Simulation summary

According to r2SCAN+rVV10 with independent particles and G0W0's gap, where absorption reaches 1 per μm, kesterite Cu2GeS4Zn in I-4 (gap: G0W0, wavelength: 248, thickness: 500) has an absorption onset (α = 1 μm⁻¹) of 1.57 eV.

According to DFT-r2SCAN, Fe3Ge2 in R-3m has a D_calc of 7.53 g/cm3, an energy relative to competing phases of 24 meV/atom, an atomisation energy per atom of 4.39 eV per atom and an electronic density of states at the Fermi level N(EF) of 0.51 per eV per atom.

According to phonons alone in r2SCAN, at 300 K, N4Y3Zr2 in C2/m has a r2SCAN electron mean free path at 300 K of 5.6 nm.

At the DFT-r2SCAN level, SrNiGe in Pnma shows an incompressibility of 52 GPa.

According to DFT-r2SCAN, a (201) slab of pyrite-type MgTe2 has a surface energy per unit area of 0.42 J m⁻².

At the r2SCAN+D4 level, the (11-20) surface of AlS in R3m shows a surface energy per unit area of 0.99 J m⁻².

According to an index that was given by hand, Ca3AgZn in P21/m (gap: HSE06, wavelength: 365, period: 100, width: 30, height: 150) (remark: with an index that was given by hand) has a wire-grid extinction ratio (ER) at λ = 365 nm of 10.0 dB, a 365 nm transmittance as a wire-grid polarizer of 52 %, a film n at 365 nm of 1.03 and a k (film, λ = 365 nm) of 1.69.

According to G0W0 with spin-orbit coupling, zinc-blende GaAs in F-43m has a calculated Eg of 1.47 eV. In the lab, it shows a band gap of 1.43 eV (bulk).

At the DFT-PBEsol level, HfPt6Ta in P63/mmc shows a V/N of 15.6 Å^3/atom.

At the r2SCAN+rVV10 level, Cd2CP2O6Cl2·5H2O in P-1 shows a magnetic moment of 0.00 μ_B/atom.

At the Boltzmann equation in r2SCAN+rVV10 level, MgCdSe2 in P-4m2 shows a wave-like tunneling fraction of the lattice thermal conductivity at 300 K from the Boltzmann transport equation with r2SCAN of 0.95 %, a ratio of maximum to minimum directional lattice thermal conductivity at 300 K from the Boltzmann transport equation with the r2SCAN functional of 1.20, a 300 K lattice thermal conductivity (LTC) in the lowest-κ direction from r2SCAN Boltzmann transport calculations of 6.02 W m⁻¹ K⁻¹, a r2SCAN BTE mode-averaged phonon linewidth normalized by frequency at 300 K of 1.24 % and an isotropically averaged lattice contribution to the thermal conductivity at 300 K (vdW-corrected r2SCAN) of 6.82 W m⁻¹ K⁻¹.

According to DFT-r2SCAN, CuGa2Rh in Cmme has an incompressibility of 168 GPa.

At the DFT-HSE06 level, orthorhombic LaGaO3 in Pnma shows a calculated minimum direct band gap of 5.57 eV and a calculated band gap with SOC of 5.48 eV. Experimentally, it has a band gap of 4.4 eV (orthorhombic perovskite) and a band gap of 4.4 eV.

At the DFT-r2SCAN level, BrSeV in I-4m2 shows a highest zone-centre vibrational wavenumber excluding the longitudinal-optical (LO) shift of 329 cm^-1, a ratio of strongest-line to total infrared intensity (I_max/I_tot) of 29 %, an IIR of the most intense line of 55 km/mol per formula unit, a volume-normalized sum of all IR mode intensities of 2.67 km/mol per Å³ and a strongest IR peak wavenumber of 216 cm^-1.

According to DFT-r2SCAN, L10 MnPd in P4/mmm has a shear modulus μ of 74 GPa and a Young modulus of 188 GPa.

At the Meep, on r2SCAN with the gap of HSE06 level, MgN2Ti in R-3m shows a flat-lens zone efficiency at λ = 633 nm of 77.9 %.